* KSb (P21/c): r2SCAN0 unit-cell edge length a 7.230 Å, b 6.931 Å, c-axis length 13.458 Å, β 115.24 degrees; vs expt.: a = 7.156, b = 6.917, c = 13.355 Å (diffraction, on the paper's own axes)
* tetragonal Na3PS4: r2SCANh (remark: without LO-TO splitting) maximum zone-center phonon frequency (no LO-TO splitting) 571 cm⁻¹; vs expt.: highest zone-centre phonon 570 cm⁻¹ (powder, 100 K, Raman)
* K3Ta2AsSe11 (Cc, No. 9): r2SCANh average volume per atom 29 Å³/atom; vs expt.: volume 27.78 Å³/atom (diffraction)
* 2H-WSe2 (P6_3/mmc, No. 194): DFT (PBE) ΔEf -0.6 eV/atom; vs expt.: formation enthalpy -185.3 kJ/mol (298 K)